Calculated properties

CoGa6O (P21) by r²SCAN -> formation enthalpy -0.47 eV per atom
Ni3IrO5 (Pmn21) by r2SCAN+U -> density 8.52 g/cm^3, energy relative to the most stable decomposition products 54 meV per atom, density of states at the Fermi energy 0.16 per eV per atom
Zn2Ni2O5 (C2/m) by r2SCAN+U (remark: the magnetic order is undecided) -> largest atomic magnetic moment 1.46 μ_B, magnetisation μ_0M 0.26 T, Fermi-level spin polarization magnitude 91 %, E(lowest non-FM order) − E(FM) 0.0 meV per magnetic atom
Hf25Te52 (R-3) by rev-vdW-DF2 -> atomic volume 30.8 Å^3/atom
Ba3O2(O2) (I4/mmm) by r²SCAN -> total magnetic moment per atom 0.00 Bohr magnetons per atom
CaAg4MgO4 (C2221) by r²SCAN -> formation enthalpy -1.30 eV per atom
AuBr (Cmcm), spin-paired calculation by r2SCAN+rVV10 -> formation enthalpy -0.03 eV per atom [experiment: AuBr (phase not stated): formation enthalpy = -3.4 kcal/mol, or -0.0737 eV/atom (298 K)]
ZrRu2O7 (P21) by r2SCAN+rVV10 -> formation enthalpy -1.80 eV per atom
IrSiO4 (Pmma) by r²SCAN -> atomic volume 11.8 Å^3/atom
Ti7MnAl24 (P4/mmm), double counting: fixed, bands: pbesol, kelvin: 600 by PBEsol+DMFT at 600 K with a fixed double counting -> smaller of the magnetic-ion shares of the valence and conduction band edge states in DMFT, taken as 0 when no gap exists or a wide band sets it 0.00 %
MnFeGe (P-3m1), (10-12) surface by r²SCAN -> work function 4.43 eV
NaAlTe2 (C2/m) by r²SCAN -> formation enthalpy -0.80 eV per atom
ordered CuTiTa0.8Nb0.2O5 (C2/m) by r²SCAN -> total magnetic moment per atom 0.00 Bohr magnetons per atom
orthorhombic BeSiN2 (Pna21) by HSE06 -> calculated bandgap 6.50 eV
Y3Ni2Al3O12 (Ia-3d) by r²SCAN -> largest atomic magnetic moment 2.06 μ_B, magnetisation μ_0M 0.31 T
SrZr2NbN5 (Pbca) by r²SCAN -> total magnetic moment per atom 0.00 Bohr magnetons per atom
Fe5O8 (P43212) by r2SCAN+U -> total magnetic moment per atom 0.31 Bohr magnetons per atom
ScMnSi (P-62m) by r²SCAN -> rigidity modulus 74 GPa, Young's modulus E 178 GPa
Au2O3Se3S (P21) by r2SCAN+rVV10 -> atomic volume 19.9 Å^3/atom
Hf2TeO6 (P21/c) by r2SCAN+rVV10 -> total magnetic moment per atom 0.00 Bohr magnetons per atom
YInW2N6 (P31m) by r²SCAN -> atomic volume 12.8 Å^3/atom
Ba2Si (P21/c) by the learned potential PET-MAD, at its own relaxed structure and not DFT's -> volume after relaxation with a machine learning potential 41.80 Å^3/atom, MLIP formation energy (MLIP-relaxed structures) -0.398 eV per atom, ΔE_MLIP vs. competing phases (all phases MLIP-relaxed) 59 meV per atom [experiment: Ba2Si (Pnma): formation enthalpy = -107 kJ/mol (powder, Knudsen effusion vapour pressures)]
Y2MnCo8Cu (P-6m2) by r²SCAN -> formation enthalpy -0.08 eV per atom
Y2GeS (R-3m) by r2SCAN+rVV10 -> formation enthalpy -1.72 eV per atom